Simulation summary

[HSE06] rhombohedral LiAlTi2O6 (#146): calculated band gap = 5.08 eV
[r2SCAN with spin-orbit coupling] orthorhombic CaMn2N2 (#71), spins: c: inversion energy by r2SCAN (negative if inverted) = 0.57 eV
[r2SCAN+rVV10] trigonal BiCuP2Se6 (#163): formation energy = -0.21 eV/atom
[the learned potential PET-MAD, at its own relaxed structure and not DFT's] RuPt2Al3 (P-3m1): volume by a learned potential = 13.98 Å³ per atom, formation energy by a learned potential = -0.980 eV per atom, energy above rivals by a learned potential = 35 meV per atom
[PBE] HfZnGa3 (P4/mmm): shear modulus = 46 GPa, Young's modulus = 117 GPa
[r2SCAN] cubic GdAuSn (#216): density = 10.23 g/cm³, cohesive energy = 4.48 eV/atom
[r2SCAN] monoclinic MgTa2S4 (#12): bulk modulus = 94 GPa
[r2SCAN+rVV10] rhombohedral SrThTe2 (#166): density = 7.15 g/cm³, energy above competing phases = 132 meV/atom, states at Fermi level = 0.62 per eV per atom
[G0W0 with the Bethe-Salpeter equation (from r2SCAN)] LuYAl2O6 (Pmn21): calculated optical gap by G0W0 and the Bethe-Salpeter equation = 7.85 eV, energy of the lowest direct exciton by G0W0 and the Bethe-Salpeter equation = 7.90 eV, calculated binding energy of the exciton that the optical gap counts = 0.85 eV
[PBE] Cu3TaSe2S2 (Cmm2): formation energy = -0.58 eV/atom
[r2SCAN] tetragonal Li2ZnN2 (#137): volume = 10.4 Å³/atom
[r2SCAN+U] orthorhombic NaCrF4 (#43): density = 3.45 g/cm³
[HSE06] NaLiSiO3 (Cc): calculated band gap = 6.31 eV
[PBE] rhombohedral Ni7Ga9 (#146): density = 8.14 g/cm³, energy above competing phases = 84 meV/atom, cohesive energy = 3.88 eV/atom, states at Fermi level = 0.36 per eV per atom
[r2SCAN+rVV10] orthorhombic NiSeO4 (nickel(II) selenate) (#63): volume = 11.4 Å³/atom [experiment: volume = 11.58 Å³/atom (diffraction)]
[r2SCAN] monoclinic ReF4 (rhenium(IV) fluoride) (#12): magnetic moment = 0.00 μB/atom